- bismuth(III) telluride (Bi2Te3), 2D form, two monolayers stacked with a 180° twist, tellurium above bismuth: RPBE+D3 (remark: doubtful) EA 4.23 eV
- PbSnSeTe in P4/mmm, no. 123: SevenNet-l3i5 (machine-learned potential) E_f -0.39 eV per atom
- BiSbSe2Te, 2D form, double layer, interlayer rotation 180°, Se–Se eclipsed across the interface: PBE+D3(BJ) a-axis lattice constant 4.132 Å, mean NN distance 2.896 Å, vertical height h between the lowest and highest atoms 18.04 Å, centre-to-centre interlayer spacing 10.79 Å
- ordered GeS0.5Te0.25Se0.25 in Pm, no. 6, superlattice, 1/1 stacking: LDA (remark: doubtful: it includes the strain energy of another functional's geometry) E_f -0.18 eV per atom
- Ti2Ta2CN in Cmmm, no. 65, superlattice, 1/1 stacking: WC electronic density of states near the Fermi level (within about 0.4 eV) 0.490 states/eV per atom
- hcp lutecium: PBEsol+SOC electronic density of states near the Fermi level (within about 0.4 eV) 1.528 states/eV per atom
- Y2Ir2MgAl in Pmma, no. 51, superlattice, 1/1 stacking: SevenNet-0 (machine-learned potential) Hill shear modulus 24.28 GPa, Young's modulus E in the Hill approximation 67.85 GPa
- cubic strontium titanium oxide: rigid-ion Morse (force field) mean atomic volume 12.1 Å³ per atom [observed: volume = 11.91 Å³/atom (diffraction)]
- GeSi2C3 in P63mc, no. 186: SCAN mean atomic volume 10.9 Å³ per atom
- TaSe2, sheet, two layers, turned 180°, Se over Se: PBE+D3(BJ) electronic density of states near the Fermi level (within about 0.2 eV) 0.804 states/eV per atom, bilayer E_bind per unit area 0.384 J/m2
- B2CTe, sheet: rev-vdW-DF2 E_f 0.85 eV per atom
- AgAlSeS in I212121, no. 24, superlattice, 1/1 stacking: PET-OMAD-S (machine-learned potential) E_f -0.66 eV per atom
- ordered Hf0.5Zr0.5 in P-6m2, no. 187, superlattice, 3/3 stacking: PBEsol electronic density of states near the Fermi level (within about 0.4 eV) 1.020 states/eV per atom
- tungsten(IV) selenide (WSe2), 2D form, bilayer, 0° twist, Se at the hollow site: HSE06@PBE ionisation energy 5.18 eV
- ordered Al0.25In0.25Ga0.5Sb in P3m1, no. 156, superlattice, 2/2 stacking: PET-OMat-S (machine-learned potential) mean atomic volume 31.7 Å³ per atom
- HfSnO4 in P21/c, no. 14: PBEsol mean atomic volume 12.4 Å³ per atom